DFT results

formula	symmetry	system	functional	computed minimum vertical band gap [eV]	lab value
ordered BaS$_{0.25}$Se$_{0.75}$	Cmmm, #65	(100) in-plane biaxial strain of +2.4%, no out-of-plane cell relaxation	HSE06	2.921	-
ZnCd2Hg3Te6	P3m1	-	HSE06	0.591	-
Ga$_3$N$_2$P	I$\bar{4}$m2, #119	-	HISS	1.480	-
MgInAlSe$_4$	I$\bar{4}$, #82	(110) biaxial strain, ε = +1%	PBEsol	1.778	-
Cu$_2$CdSiSSe$_3$	Cm, #8	uniaxial [100] strain of +1.6%	PBEsol	0.473	-
Cu$_2$Ga$_2$Se$_3$S	C2, #5	at a pressure of 4 GPa	HSE06	1.795	CuGaS0.5Se1.5 (alloy, I-42d) at ambient pressure: optical gap = 1.67 eV (absorption)
cadmium diphosphide (CdP$_2$)	Pna2$_1$, #33	(001) biaxial strain, ε = +1.2%	r2SCAN	1.960	unstrained CdP2 (P43212): band gap = 2.02 eV (single crystal, 293 K)
Ba$_6$Se$_3$TeS$_2$	C2/m, #12	-	B3LYP	3.146	-